DFT results

compound & space group & system & theory & remark & highest optical phonon frequency at Γ [cm^-1] & experiment \\
\hline
4H-SiC & No. 186 & 9 GPa & DFT-PBE & without LO-TO splitting & 933 & SiC (3-layer polytype, F-43m) at ambient pressure: highest zone-centre phonon = 795 cm⁻¹ (Raman) \\